Computed values

Calculations on Pt in Fm-3m with PBEsol yield an average DOS within approximately ±0.2 eV of the Fermi level of 1.768 states/eV per atom, a Fermi-surface average of vF of 4.333 10⁵ m/s, a polycrystalline shear modulus in the Voigt-Reuss-Hill approximation of 68.30 GPa, a Young's modulus (Voigt–Reuss–Hill average) of 190.1 GPa, an elastic stiffness c11 of 363.8 GPa and an elastic stiffness c12 of 257.1 GPa. As measured, Pt (Fm-3m) has a shear modulus of 64 GPa (approximate, sample dependent), a Young's modulus of 170 GPa (fcc), a C11 of 346.7 GPa (cubic, single crystal) and a C12 of 250.7 GPa (fcc, 298 K). Calculations on orthorhombic Mo3 W4 in Fmmm, No. 69 ((001) in-plane biaxial strain of +1%) with PBEsol yield an average DOS within approximately ±0.2 eV of the Fermi level of 0.532 states/eV per atom, a strain energy Es of 4.742 meV per atom and an average in-plane stress (tensile positive) of 5.024 GPa. Calculations on LuRu3B2 in P6/mmm with rSCAN yield an average DOS within approximately ±0.2 eV of the Fermi level of 0.600 states/eV per atom. With rVV10, we obtain for rhombohedral C3 Ge2 in R3m, No. 160 (fixed Si₂C₃ cell) an average DOS within approximately ±0.2 eV of the Fermi level of 0.149 states/eV per atom. With LAK, we obtain for PtPd3Ge2Si2 in Pm (at 4 GPa) an average DOS within approximately ±0.2 eV of the Fermi level of 0.224 states/eV per atom. With r2SCAN, we obtain for orthorhombic Co1 Ni1 Pd1 Pt1 in Pmmm, No. 47 an average DOS within approximately ±0.2 eV of the Fermi level of 0.941 states/eV per atom, a Fermi-surface average of vF of 3.523 10⁵ m/s, a spin polarisation near the Fermi level of -69.81 % and a largest local spin magnetic moment μ_spin of 2.222 μ_B. Calculations on ZrTe2 in P-3m1 (+1% biaxial strain in the (0001) plane) with rev-vdW-DF2 yield an average DOS within approximately ±0.2 eV of the Fermi level of 0.316 states/eV per atom and a Fermi-surface average of vF of 4.962 10⁵ m/s. Calculations on a sheet of HfSnS2Se2 with PBE yield an average DOS within approximately ±0.2 eV of the Fermi level of 0.123 states/eV per atom. With PBEsol, we obtain for orthorhombic Co1 Ni1 Pt2 in Pmmm, No. 47 ((001) in-plane biaxial strain of -3%) an average DOS within approximately ±0.2 eV of the Fermi level of 1.135 states/eV per atom, a Fermi-surface average of vF of 3.194 10⁵ m/s, a spin polarisation near the Fermi level of -45.72 %, a largest local spin magnetic moment μ_spin of 1.931 μ_B, a strain energy Es of 37.53 meV per atom and an average in-plane stress (tensile positive) of -14.96 GPa. With LDA, we obtain for tetragonal Ir1 La1 Si3 in I4mm, No. 107 ((001) in-plane biaxial strain of -1%) an average DOS within approximately ±0.2 eV of the Fermi level of 0.316 states/eV per atom, a strain energy Es of 2.682 meV per atom and an average in-plane stress (tensile positive) of -2.424 GPa. Calculations on cubic Ni1 Pd1 Si1 in F4̄3m, No. 216 with rSCAN yield an average DOS within approximately ±0.2 eV of the Fermi level of 0.558 states/eV per atom and a Fermi-surface average of vF of 7.239 10⁵ m/s. Calculations on bcc Fe in Im-3m (at 4 GPa) with RPBE yield an average DOS within approximately ±0.2 eV of the Fermi level of 0.967 states/eV per atom, a Fermi-surface average of vF of 3.896 10⁵ m/s, a spin polarisation near the Fermi level of 44.37 %, a largest local spin magnetic moment μ_spin of 2.225 μ_B, an orientationally averaged unscreened plasma frequency of 6.618 eV and a product of resistivity and electron mean free path, averaged over directions of 5.517 10⁻¹⁶ Ω m². Experiment gives Fe (Im-3m) at ambient pressure a plasma energy of 3.94 eV (from infrared Drude fit, optical). Experiment gives Fe (bcc, Im-3m) at ambient pressure an ordered moment of 2.2 μB (for Fe, 0 K, neutron diffraction). Calculations on orthorhombic Co2 Pd1 Pt1 in Pmmm, No. 47 with PBEsol yield an average DOS within approximately ±0.2 eV of the Fermi level of 1.236 states/eV per atom, a Fermi-surface average of vF of 2.839 10⁵ m/s, a spin polarisation near the Fermi level of -70.56 % and a largest local spin magnetic moment μ_spin of 1.946 μ_B. With AM05, we obtain for B2 NiTi an average DOS within approximately ±0.2 eV of the Fermi level of 1.370 states/eV per atom and a Fermi-surface average of vF of 3.472 10⁵ m/s. With PBEsol, we obtain for a 2D form of Bi1 Ge1 In1 Te4 an average DOS within approximately ±0.2 eV of the Fermi level of 0.321 states/eV per atom. With PBE, we obtain for trigonal As1 In3 N1 P1 in P3m1, No. 156 an average DOS within approximately ±0.2 eV of the Fermi level of 0.127 states/eV per atom. Calculations on ScMg3 in Pm-3m with LDA yield an average DOS within approximately ±0.2 eV of the Fermi level of 0.895 states/eV per atom and a Fermi-surface average of vF of 4.247 10⁵ m/s. With PBEsol, we obtain for FeCoMnNi in Pmmm (+2% uniaxial strain along [100], other dimensions held) an average DOS within approximately ±0.2 eV of the Fermi level of 1.426 states/eV per atom, a Fermi-surface average of vF of 2.497 10⁵ m/s, a spin polarisation near the Fermi level of 36.75 %, a largest local spin magnetic moment μ_spin of 1.719 μ_B, a strain energy Es of 4.149 meV per atom and a longitudinal stress in uniaxial tension (+) or compression (−) of 5.991 GPa. Calculations on InGaAl2Se6 in P-3m1 (+3% biaxial strain in the (10-10) plane, other dimensions held) with PBE+D3(BJ) yield an average DOS within approximately ±0.2 eV of the Fermi level of 0.422 states/eV per atom, a strain energy Es of 10.91 meV per atom and an average in-plane stress (tensile positive) of 2.313 GPa. Calculations on trigonal Al1 Ge1 H1 Pb1 in P3m1, No. 156 with PBE yield an average DOS within approximately ±0.2 eV of the Fermi level of 0.127 states/eV per atom. With PBEsol, we obtain for tetragonal Ge1 Mo1 Ni1 in I4mm, No. 107 an average DOS within approximately ±0.2 eV of the Fermi level of 0.719 states/eV per atom and a Fermi-surface average of vF of 2.737 10⁵ m/s. With LDA, we obtain for CaCu5-type LaCo₅ in P6/mmm, No. 191 ((0001) in-plane biaxial strain of -1%) an average DOS within approximately ±0.2 eV of the Fermi level of 1.727 states/eV per atom, a spin polarisation near the Fermi level of -76.13 % and a largest local spin magnetic moment μ_spin of 1.428 μ_B. Experimentally, unstrained LaCo5 (P6/mmm) has an ordered moment of 1.6 μB (for Co, 293 K, time-of-flight neutron powder diffraction). With PBE+D3(BJ), we obtain for hexagonal S1 Se1 Ta1 in P6̄m2, No. 187 an average DOS within approximately ±0.2 eV of the Fermi level of 0.785 states/eV per atom. With PBE+D3(BJ), we obtain for rhombohedral Nb1 Ta1 Te4 in R3m, No. 160 (under 1.5 GPa pressure) an average DOS within approximately ±0.2 eV of the Fermi level of 0.849 states/eV per atom. Calculations on monoclinic Mn1 Re1 S4 in P2/m, No. 10 with PBE yield an average DOS within approximately ±0.2 eV of the Fermi level of 0.347 states/eV per atom, a spin polarisation near the Fermi level of -15.29 % and a largest local spin magnetic moment μ_spin of 0.935 μ_B. With r²SCAN+rVV10, we obtain for tetragonal Ba2 O6 Pb1 Sn1 in P4/mmm, No. 123 (remark: doubtful) an average DOS within approximately ±0.2 eV of the Fermi level of 0.054 states/eV per atom. With PBE, we obtain for monoclinic Ge3 Ni4 Si1 in Pm, No. 6 (applied [001]–[100] shear of +3.6%) an average DOS within approximately ±0.2 eV of the Fermi level of 0.286 states/eV per atom. Calculations on monoclinic Ge1 Ir1 Ni1 Si1 in Pm, No. 6 (-2.25% biaxial strain in (001), no Poisson relaxation) with rev-vdW-DF2 yield an average DOS within approximately ±0.2 eV of the Fermi level of 0.347 states/eV per atom, a strain energy Es of 19.82 meV per atom and an average in-plane stress (tensile positive) of -10.45 GPa. With PBE, we obtain for CsCl-type SiRu an average DOS within approximately ±0.2 eV of the Fermi level of 0.127 states/eV per atom. With PBE, we obtain for R8 tin in R3̄, No. 148 an average DOS within approximately ±0.2 eV of the Fermi level of 0.200 states/eV per atom. With r2SCAN, we obtain for B2 NiAl in Pm-3m an average DOS within approximately ±0.2 eV of the Fermi level of 0.404 states/eV per atom and a Fermi-surface average of vF of 7.156 10⁵ m/s. Calculations on Fe3TeO6 in R3 (+1.5% uniaxial strain along [0001]) with PBE yield an average DOS within approximately ±0.2 eV of the Fermi level of 0.740 states/eV per atom, a spin polarisation near the Fermi level of -41.72 %, a largest local spin magnetic moment μ_spin of 3.644 μ_B, a strain energy Es of 0.766 meV per atom and a longitudinal stress in uniaxial tension (+) or compression (−) of 1.389 GPa.